Formula  Symmetry  System  Method  Remark  Result  measured
Mg<sub>8</sub>S<sub>3</sub>Se<sub>5</sub>  R3m  As replacing S (site 3 of 3), As doping level: 11.1%  DFT (r2SCAN)  -  total magnetic moment per cell 1 μ_B; largest on-site spin moment 0.335 μ_B  -
Cd<sub>2</sub>I<sub>3</sub>Cl  R-3m  two-dimensional crystal, 1L  r²SCAN+D3(BJ)  doubtful  m<sub>h</sub>* (harmonic average over directions) 0.608 m0  -
platinum ditelluride  C2/m  -  DFT (PBE)  -  lattice parameter a 7.075 Å; lattice parameter b 4.089 Å; c-axis lattice parameter 5.363 Å; calculated density 9.638 g cm⁻³; mean nearest-neighbour (NN) spacing 2.724 Å; average distance d<sub>avg</sub> from Pt to the 6 nearest atoms 2.725 Å  PtTe2 (CdI2 type, P-3m1): density 9.8 g/cm³ (single crystal, slightly Pt-deficient, trace S, hydrostatic weighing)
rutile stannic oxide(1 0 0) surface  P4<sub>2</sub>/mnm  12.1 Å thick film  HSE06@PBE  -  ionisation energy 9.32 eV  SnO2 (P42/mnm): ionisation energy 8.6 eV
monoclinic hafnium dioxide(0 1 0) surface  -  7.7 Å thick film  optB88-vdW  doubtful: it includes the strain energy of another functional's geometry  γ<sub>surf</sub> 2.91 J m-2  -
epsilon-FeSi-type nickel monosilicide(0 0 1) surface  -  6.7 Å thick film  DFT (r2SCAN)  -  workfunction 4.65 eV  NiSi (Pnma): work function 4.7 eV
wurtzite InSb  P63mc  -  DFT (PBE)  -  average volume per atom 36.5 Å^3/atom  InSb (F-43m): volume 34.12 Å³/atom (diffraction)
O3-type sodium thiochromite  -  -  PBE+U  -  largest on-site spin moment 3.215 μ_B  ordered moment 3 μB (O3-type layered, rhombohedral, for Cr, quoted experimental value)
PtCuAl<sub>4</sub>  I422  -  DFT (PBEsol)  doubtful: the k-mesh, or the interpolation on it, may be too coarse  density of states N(E) averaged over approximately E<sub>F</sub> ± 0.2 eV 0.398 states/eV per atom  -
LuSiGeNbO<sub>8</sub>  I-4m2  -  DFT (PBE)  -  m<sub>e</sub>* 2.53 m0  -
CoNiGeSi  Pmn2<sub>1</sub>  -  DFT (PBE)  -  lattice parameter a 3.269 Å; lattice parameter b 5.309 Å; c-axis lattice parameter 5.872 Å; calculated density 7.115 g cm⁻³; mean nearest-neighbour (NN) spacing 2.310 Å; shortest interatomic contact 2.265 Å  -
monoclinic ordered Al<sub>0.25</sub>In<sub>0.25</sub>Ga<sub>0.5</sub>As  Pm, monoclinic  -  revPBE+D3(BJ)  -  formation energy per atom -0.23 eV per atom  -
cuprostibite (dicopper antimonide)  -  (0 0 1) surface plane, 12.3 Å thick film  MACE-MPA-0 (machine-learned potential)  -  γ<sub>surf</sub> 0.35 J m-2  -
Zn<sub>2</sub>STe  R3m  In replacing Zn (next to 3 S and 1 Te), site fraction 1/14  DFT (PBEsol)  -  ΔE<sub>sub</sub> 0.84 eV  -
tetrataenite (NiFe)  -  -  DFT (r2SCAN)  -  density of states N(E) averaged over approximately E<sub>F</sub> ± 0.4 eV 0.558 states/eV per atom; spin polarization P close to the Fermi level -55.28 %; largest on-site spin moment 2.897 μ_B  NiFe (alloy, Fm-3m): ordered moment 2.6 μB (for Fe, neutron diffuse scattering)
Sn<sub>2</sub>GeSe<sub>6</sub>  C2/m  two-dimensional crystal, 1L  hybrid DFT (HSE06)  -  ionisation energy 6.33 eV  -
CaCdS<sub>2</sub>O<sub>8</sub>(0 1 0) surface  Amm2  10.4 Å thick film  DFT (PBEsol)  -  ionisation energy 7.57 eV  -
MgZnGaAl<sub>3</sub>O<sub>8</sub>  R3m  -  SevenNet-0 (machine-learned potential)  -  average volume per atom 10.0 Å^3/atom  -
GaAlP<sub>2</sub>  P-4m2  Ge replacing Al, site fraction 1/8  PET-OMAD-S (machine-learned potential)  -  ΔE<sub>sub</sub> 1.03 eV  -
In5N2As3  R3m  -  PET-OMAD-S (machine-learned potential)  -  bulk elastic modulus 70 GPa  -
HfTiGe<sub>2</sub>Si<sub>2</sub>  F222  -  DFT (r2SCAN)  -  formation energy per atom -0.42 eV per atom  -
K<sub>4</sub>IrO<sub>4</sub>  I4/m  -  r²SCAN+D3(BJ)-ATM  doubtful: it includes the strain energy of another functional's geometry  formation energy per atom -1.43 eV per atom  -
La<sub>2</sub>LuYO<sub>6</sub>  Pm  neutral missing O atom (next to 1 La, 2 Lu and 1 Y), supercell of 30 atoms  DFT (PBEsol)  -  average outward relaxation of the first-neighbor shell around the defect 0.004 Å; largest displacement magnitude among host-lattice atoms 0.096 Å  -
PdPtAsI  R3m  two-dimensional crystal, 3L  optB88-vdW  doubtful  workfunction 4.96 eV  -